## AlGaIn₂Se₆ (001) in C2/c, #15, film 10.5 angstroms in thickness
HISS results
computed energy gap: 2.69 eV

## MoAg₂Br₆ in R-3, #148, sheet, 2 layers thick
LDA results
computed energy gap: 0.00 eV

## RhAuIn4 in P4/mmm, (101) surface, 7.4 Å film
GGA-PBEsol results
computed energy gap: 0.00 eV

## ZnNiPtHf (100) in I-4m2, #119, film 4.0 angstroms in thickness
HSE results
computed energy gap: 0.00 eV

## Pt₈Co (100) in I4/mmm, #139, film 4.1 angstroms in thickness
PBEsol+SOC results
remark: doubtful
computed energy gap: 0.00 eV

## BiCs₂F₆ (110) in Fm-3m, #225, film 9.9 angstroms in thickness
HSE results
computed energy gap: 0.00 eV

## Ga2GeO5 in Cmcm, (010) surface, 9.8 Å film
HSE results
computed energy gap: 4.06 eV

## Ni₂PtTi₂ in P4/mbm, #127
HISS results
computed energy gap: 0.00 eV

## Cd₅SeTe₄ in I-4, #82
LDA results
computed energy gap: 0.35 eV
measured: Cd5SeTe4 (alloy, F-43m): band gap 1.43 eV (photoluminescence)

## Ti2Pt3Zn in C2/m
r²SCAN+rVV10 results
computed energy gap: 0.00 eV

## Bi₂O₂Se (001) in C2/c, #15, film 5.7 angstroms in thickness
HSE results
computed energy gap: 2.88 eV

## FePt4Pd in P4/mmm, (110) surface, 7.7 Å film
r²SCAN results
computed energy gap: 0.00 eV

## SnFr₂I₄ (100) in I4/mmm, #139, film 9.2 angstroms in thickness
GGA-PBEsol results
computed energy gap: 1.18 eV

## AgAuCaSr, (110) film, t ≈ 8 Å, outermost Ag atoms replaced with Hg
HISS results
computed energy gap: 0.00 eV

## ZnAgGd₂ (110) in P4/mmm, #123, film 10.1 angstroms in thickness
HISS results
computed energy gap: 0.00 eV

## PbBaF₆ (11-20) in R-3, #148, film 7.4 angstroms in thickness
HSE results
computed energy gap: 5.79 eV

## Al₂ZnAu₂ in Pmmn, #59
HISS+SOC results
computed energy gap: 0.00 eV

## Ag₂Mg₄Ca in P4₂/mnm, #136
HSE results
computed energy gap: 0.00 eV

## Sn₅In₂ (100) in Immm, #71, film 6.7 angstroms in thickness
GAM results
computed energy gap: 0.00 eV

## Li2SrSnSe4 in I-42m, (100) surface, 3.5 Å film
r²SCAN+SOC results
computed energy gap: 2.27 eV

## SnPd₂Mn (110) in Fm-3m, #225, film 8.9 angstroms in thickness
HSE results
computed energy gap: 0.00 eV

## CaSrBa₂Te₄ in P2/m, #10
HSE results
computed energy gap: 2.26 eV

## SnBe₂GeP₄ (100) in I-4, #82, film 10.5 angstroms in thickness
HSE results
remark: doubtful: the cells may differ in a second way, such as a distortion that only some of them made, so their differences needn't come from the stated change
computed energy gap: 1.34 eV

## AlPt₂Mg (110) in P4/mmm, #123, film 6.1 angstroms in thickness
r²SCAN+SOC results
computed energy gap: 0.00 eV